According to r2SCAN+SOC, ZrGe2CuN [P4/mmm] has a computed E_g of 0.00 eV. According to HSE, Ta4AlSi [I422] has a computed E_g of 0.00 eV. According to HSE, ScRhCu4 [F-43m] has a computed E_g of 0.00 eV. According to HISS, LaAuIn2Si [Imm2] has a computed E_g of 0.00 eV. At the PBEsol+DMFT level, CuAg3Br4Cl4 [C2/m] shows a computed E_g of 0.00 eV. According to GGA-PBEsol, NbCo3 [Fmmm] has a computed E_g of 0.00 eV. According to HSE, V4CN [P-3m1] (same cell size and shape as Ta4CN) has a computed E_g of 0.00 eV. In experiments on CuCNS (P63mc), the band gap is 3.6 eV. At the HSE level, hexagonal β-CuCNS shows a computed E_g of 3.23 eV. According to GGA-PBEsol, Ba2TaMnO6 [Fm-3m] (remark: not the ground state) has a computed E_g of 0.00 eV. In experiments on Al0.25Ga0.75N (alloy, amorphous), the optical gap is 4.1 eV (film, from transmission cutoff near 300 nm, UV-visible transmission). According to optB86b-vdW, Ga3AlN4 [I-42m] (-4.5% strain applied along the [001] axis) has a computed E_g of 2.31 eV. According to r2SCAN+rVV10, LuNi [Pm-3m] has a computed E_g of 0.00 eV. At the BLYP level, TaNb6Ag [Pm-3] shows a computed E_g of 0.00 eV.